Computed values

When tetragonal Ca2BiNbO6 (P4/mmm) is calculated with DFT (LDA) (remark: doubtful), the near-Fermi-level density of states (DOS, window half-width ≈ 0.2 eV) is 0.137 states/eV per atom.
When orthorhombic Cs2AuInCl6 (Pmn21) (at 2 GPa) is calculated with DFT-PBE, the a-axis length is 4.063 Å, the unit cell dimension b is 9.388 Å, the unit cell dimension c is 15.30 Å, the volumetric mass density is 4.498 g/cm3, the average nearest-neighbour interatomic distance is 2.658 Å and the shortest Cl–neighbor distance in the first coordination shell is 2.381 Å.
We ran SCAN on Al2NAs (P-4m2) and found that its volume per atom is 15.5 Å3/atom.
When tetragonal ordered BaZr0.5Ti0.5O3 (P4mm) (+3% biaxial (001) strain at constant perpendicular cell length) is calculated with rigid-ion Morse (force field) (remark: doubtful), the E_strained − E_unstrained is 28.09 meV per atom and the average in-plane stress (σ_xx + σ_yy)/2 (tensile > 0) is 9.999 GPa.
We ran PBE+D3(BJ) on trigonal CuBiSbCl (P3m1) and found that its electron effective mass is 0.31 m_0.
When trigonal VSiCSn (P3m1) is calculated with PET-OMat-S (machine-learned potential), the elastic constant C11 is 79.41 GPa, the elastic constant C12 is 26.27 GPa, the elastic constant C13 is 44.82 GPa, the elastic constant C33 is 219.9 GPa and the elastic constant C44 is -41.24 GPa.
We ran DFT-PBEsol on RbCl (Pm-3m) (+1.2% biaxial strain in the (110) plane) and found that its E_strained − E_unstrained is 0.801 meV per atom and its average in-plane stress (σ_xx + σ_yy)/2 (tensile > 0) is 0.422 GPa.
When monoclinic IrPtNi2Si4 (Pm) ((100)-plane biaxial strain: -1%) is calculated with DFT-PBE, the near-Fermi-level density of states (DOS, window half-width ≈ 0.2 eV) is 0.271 states/eV per atom, the E_strained − E_unstrained is 2.371 meV per atom and the average in-plane stress (σ_xx + σ_yy)/2 (tensile > 0) is -2.704 GPa.
When rhombohedral Mn2PCl (R-3m) is calculated with PBE+U, the directionally averaged hole effective mass (harmonic mean) is 0.817 m_0 and the largest local magnetic moment (spin contribution) is 4.340 Bohr magnetons.
When orthorhombic Pb3HfF10 (Pmmm) is calculated with DFT-PBE, the calculated minimum direct band gap is 3.473 eV.
When rhombohedral CuHV2O6 (R3) is calculated with DFT-PBEsol, the directionally averaged hole effective mass (harmonic mean) is 1.311 m_0.
When BaPdO2 (P4/mmm) is calculated with MACE-MPA-0 (machine-learned potential), the volume per atom is 16.7 Å3/atom.
We ran PET-OMat-S (machine-learned potential) on orthorhombic Ta3VO10 (Amm2) and found that its volume per atom is 16.9 Å3/atom.
When tetragonal GeC (I-4m2) is calculated with DFT-r2SCAN, the volume per atom is 12.4 Å3/atom.
When rhombohedral LiAgBrI (R3m) is calculated with DFT-PBE (remark: doubtful), the directionally averaged hole effective mass (harmonic mean) is 0.885 m_0.
When HfZrO4 (P-421m) is calculated with DFT-r2SCAN, the heat of formation is -3.72 eV/atom.
When monoclinic NaScAl4 (Pm) is calculated with DFT-PBEsol, the near-Fermi-level density of states (DOS, window half-width ≈ 0.2 eV) is 0.491 states/eV per atom.
When cubic PbNbO3 (Pm-3m) ((001)-plane biaxial strain: -1.2%) is calculated with DFT-PBEsol, the volumetric mass density is 8.907 g/cm3, the average nearest-neighbour interatomic distance is 2.169 Å, the shortest O–neighbor distance in the first coordination shell is 1.995 Å, the maximum first-shell bond length around oxygen is 2.038 Å and the ε_⊥ (normal to the (001) plane) is 0.908 %.
We ran DFT-PBEsol on rhombohedral Bi3Sb5 (R3m) ((0001)-plane biaxial strain: +1.5%) (remark: doubtful: the gap is so narrow that the bands may be crossed or inverted) and found that its calculated band gap is 0.03 eV.
We ran DFT-PBEsol on monoclinic VMo2GeSi5 (Cm) and found that its heat of formation is -0.50 eV/atom.
When B31 NiSi is calculated with DFT-PBE, the volume per atom is 12.2 Å3/atom. Experimentally, it has a volume of 12.10 Å³/atom (diffraction).
When monoclinic ordered AlP0.25As0.5Sb0.25 (Pm) is calculated with PBE+D3 (remark: doubtful), the electron effective mass is 0.21 m_0.
We ran DFT (LDA) on a free-standing 2D crystal of GeS (using the SnS cell parameters) and found that its conduction band minimum below the vacuum level is 3.92 eV.
When tetragonal Nd2VCrO6 (P4/mmm) (at 8 GPa) is calculated with DFT-PBE, the volume per atom is 11.1 Å3/atom.
When a free-standing 2D crystal of FeCoO4 (under an in-plane biaxial strain of +1%) is calculated with RPBE, the near-Fermi-level density of states (DOS, window half-width ≈ 0.2 eV) is 0.621 states/eV per atom, the spin polarization near E_F is -59.02 % and the largest local magnetic moment (spin contribution) is 1.887 Bohr magnetons.
We ran PBE+D3(BJ) on monoclinic ordered W0.25Mo0.75Te2 (Pm) and found that its a-axis length is 6.310 Å, its unit cell dimension b is 3.469 Å, its unit cell dimension c is 13.28 Å, its volumetric mass density is 8.550 g/cm3, its average nearest-neighbour interatomic distance is 2.727 Å and its angle β between the conventional lattice vectors a and c is 94.17 degrees.
When orthorhombic WRuO4 (Cmmm) ((001)-plane biaxial strain: +2.4%) is calculated with DFT-r2SCAN, the near-Fermi-level density of states (DOS, window half-width ≈ 0.2 eV) is 0.398 states/eV per atom.
When Re3SnS6Se2 (Pm) is calculated with optB88-vdW, the near-Fermi-level density of states (DOS, window half-width ≈ 0.4 eV) is 0.342 states/eV per atom.
We ran HSE06@PBE on Pb2HfZrO6 (I4/m) and found that its calculated band gap is 3.14 eV.
When hexagonal diamond Si (+4.5% biaxial (0001) strain at constant perpendicular cell length) is calculated with DFT (LDA), the calculated minimum direct band gap is 0.286 eV. Experimentally, unstrained Si (phase not stated) has a smallest direct gap of 3.4 eV (4.2 K, at Γ point).
When cubic CuAl (Pm-3m) is calculated with SevenNet-0 (machine-learned potential), the volume per atom is 13.3 Å3/atom. Measurements on CuAl (C2/m) find a volume of 14.03 Å³/atom (diffraction).
When trigonal ordered TiS1.5Se0.5 (P3m1) is calculated with DFT (LDA), the frequency of the lowest Γ-point optical mode (negative values denote imaginary frequencies) is 44.05 1/cm.